{"compound": "β-indium monoselenide", "method": "PBE+D3(BJ)", "elastic stiffness constant C33 [GPa]": 36.38, "elastic stiffness constant C44 [GPa]": 8.25, "Hill-averaged Poisson ratio": 0.278}
{"compound": "Rb2MgF4", "space_group": "I4/mmm", "system": "at the lattice parameters of K2MgF4", "method": "DFT (PBEsol)", "elastic stiffness constant C33 [GPa]": 148.8, "elastic stiffness constant C44 [GPa]": 7.44, "Hill-averaged Poisson ratio": 0.366}
{"compound": "TiSSe", "space_group": "P3m1", "system": "at the lattice parameters of HfSSe", "method": "optB88-vdW", "elastic stiffness constant C33 [GPa]": 17.32, "elastic stiffness constant C44 [GPa]": 8.88, "Hill-averaged Poisson ratio": 0.144}
{"compound": "TiSnS4", "space_group": "P-3m1", "method": "PBE+D3(BJ)", "elastic stiffness constant C33 [GPa]": 38.97, "elastic stiffness constant C44 [GPa]": 11.72}
{"compound": "InSc2N3", "space_group": "P-3m1", "method": "DFT (PBE)", "elastic stiffness constant C33 [GPa]": 365.6, "elastic stiffness constant C44 [GPa]": 91.28, "Hill-averaged Poisson ratio": 0.245, "vL (polycrystal) [km s⁻¹]": 7.706, "transverse sound velocity vt of the polycrystalline aggregate [km s⁻¹]": 4.480, "Debye temperature (elastic) [K]": 646.8}
{"compound": "SrCu2S2", "space_group": "I4/mmm", "system": "on the lattice of BaCu2S2", "method": "AM05", "elastic stiffness constant C33 [GPa]": 108.8, "elastic stiffness constant C44 [GPa]": 9.20, "Hill-averaged Poisson ratio": 0.333}
{"compound": "BaNbPO2", "space_group": "P4/mmm", "method": "DFT (PBEsol)", "elastic stiffness constant C33 [GPa]": 248.6, "elastic stiffness constant C44 [GPa]": 48.42, "Hill-averaged Poisson ratio": 0.269, "vL (polycrystal) [km s⁻¹]": 6.314, "transverse sound velocity vt of the polycrystalline aggregate [km s⁻¹]": 3.548, "Debye temperature (elastic) [K]": 457.9}
{"compound": "TaWMo2S8", "space_group": "P3m1", "method": "GFN1-xTB (tight binding)", "remark": "doubtful: it relaxed to a cell whose proportions differ from the given one's by over 8%", "elastic stiffness constant C33 [GPa]": 88.47, "elastic stiffness constant C44 [GPa]": 7.11, "Hill-averaged Poisson ratio": 0.303}
{"compound": "CuPt-ordered In0.5Al0.5P", "space_group": "R3m", "method": "DFT (PBEsol)", "elastic stiffness constant C33 [GPa]": 144.1, "elastic stiffness constant C44 [GPa]": 33.28, "Hill-averaged Poisson ratio": 0.285, "Vickers hardness (empirical model) [GPa]": 5.733, "vL (polycrystal) [km s⁻¹]": 5.837, "transverse sound velocity vt of the polycrystalline aggregate [km s⁻¹]": 3.200}
{"compound": "α-GeTe", "space_group": "R3m", "method": "DFT-LDA", "elastic stiffness constant C33 [GPa]": 64.17, "elastic stiffness constant C44 [GPa]": 46.52, "Hill-averaged Poisson ratio": 0.197, "vL (polycrystal) [km s⁻¹]": 3.862, "transverse sound velocity vt of the polycrystalline aggregate [km s⁻¹]": 2.372, "Debye temperature (elastic) [K]": 265.2, "observed": "Poisson's ratio 0.27 (resonant ultrasound spectroscopy at room temperature), longitudinal speed of sound 3.384 km/s (rhombohedral, ceramic, 300 K, ultrasonic flaw detector), transverse speed of sound 1.8 km/s (polycrystal, resonant ultrasound spectroscopy), Debye temperature 166 K (calorimetric, from liquid-helium-range heat capacity)"}
{"compound": "hexagonal close-packed metallic lead", "method": "DFT (PBEsol)", "elastic stiffness constant C33 [GPa]": 60.95, "elastic stiffness constant C44 [GPa]": 7.42, "vL (polycrystal) [km s⁻¹]": 2.315, "observed": "Pb (Fm-3m): longitudinal speed of sound 2160 m/s (293 K)"}
{"compound": "CuAgCl2", "space_group": "P-4m2", "method": "DFT (PBEsol)", "elastic stiffness constant C33 [GPa]": 67.10, "elastic stiffness constant C44 [GPa]": 4.52}
{"compound": "CaTiO2S", "space_group": "P4/mmm", "method": "DFT (PBE)", "elastic stiffness constant C33 [GPa]": 163.1, "elastic stiffness constant C44 [GPa]": 43.25, "Hill-averaged Poisson ratio": 0.248, "vL (polycrystal) [km s⁻¹]": 8.000, "transverse sound velocity vt of the polycrystalline aggregate [km s⁻¹]": 4.633, "Debye temperature (elastic) [K]": 620.5}
{"compound": "Ni2RhAl3", "space_group": "P4/mmm", "method": "DFT (PBE)", "elastic stiffness constant C33 [GPa]": 222.8, "elastic stiffness constant C44 [GPa]": 111.2, "polarization-averaged intraband plasma energy [eV]": 5.707, "unscreened plasma energy in the basal plane [eV]": 5.700, "ħω_p,c [eV]": 5.720, "direction-averaged ρλ [10⁻¹⁶ Ω m²]": 10.15}
{"compound": "ReMoO6", "space_group": "P4mm", "system": "on the lattice of WMoO6", "method": "DFT (PBEsol)", "elastic stiffness constant C33 [GPa]": 87.13, "elastic stiffness constant C44 [GPa]": 55.97, "Hill-averaged Poisson ratio": 0.236, "vL (polycrystal) [km s⁻¹]": 6.415, "transverse sound velocity vt of the polycrystalline aggregate [km s⁻¹]": 3.769, "Debye temperature (elastic) [K]": 516.8}
{"compound": "Hf3Sn3N8", "space_group": "R3", "method": "DFT (PBEsol)", "elastic stiffness constant C33 [GPa]": 194.3, "elastic stiffness constant C44 [GPa]": 29.64, "Hill-averaged Poisson ratio": 0.385, "vL (polycrystal) [km s⁻¹]": 4.359, "transverse sound velocity vt of the polycrystalline aggregate [km s⁻¹]": 1.884, "Debye temperature (elastic) [K]": 256.2}